Calculated properties

With HSE06, we obtain for cerium protactinium oxide (CePa2O7) (R-3m, rhombohedral) a computed energy band gap of 3.14 eV.

Calculations on MgIrF6 (R-3) with r2SCAN yield a crystallographic density D_x of 5.51 g/cm³, an E_hull (compound itself excluded from the hull) of -58 meV/atom and a cohesive energy (E_coh) of 4.25 eV/atom.

Calculations on intermetallic MgCoNi (Amm2, orthorhombic) with r2SCAN yield a cell volume per atom of 13.0 A^3/atom.

With AFQMC on cohesion (with the RPA's size correction), we obtain for rubidium barium bromide (RbBaBr3) (R3c, rhombohedral) an E_coh (AFQMC) of 3.677 eV/atom and a relative correlation contribution to the cohesive energy of 23 %.

Measurements on Ta2VO6 (P42/mnm) find a volume of 11.05 Å³/atom (diffraction). With r2SCAN+U, we obtain for tantalum vanadium oxide (Ta2VO6) (P4_2/mnm, tetragonal) a cell volume per atom of 11.6 A^3/atom.

With r2SCAN, we obtain for ordered Ba0.75Ca0.25O (Amm2, orthorhombic) a crystallographic density D_x of 5.34 g/cm³, an E_hull (compound itself excluded from the hull) of 103 meV/atom and a cohesive energy (E_coh) of 5.22 eV/atom.

In the lab, Fe (Im-3m) shows a mean surface energy of 2 J/m² (rounded value). With r2SCAN, we obtain for a (1 0 0)-oriented surface of bcc Fe (Im-3m, cubic) an E_surf of 2.35 J/m^2.

With HSE06, we obtain for alpha-Al2O3 (R-3c) a net magnetic moment μ of 0.00 μ_B/atom.

Calculations on MgGeTeO6 (P-31c) with HSE06 yield a computed energy band gap of 4.73 eV.

With AFQMC on cohesion (against r2SCAN), we obtain for BeGeAsP (Cc, monoclinic) a cohesive energy correction ΔE_coh from AFQMC of 0.04 eV/atom.

With r2SCAN, we obtain for Zr5NiSb3 (P63/mcm) an E_f of -0.79 eV/atom.

With r2SCAN+U, we obtain for Pb4BiFeTi4O15 (Cmm2, orthorhombic) an E_f of -2.34 eV/atom.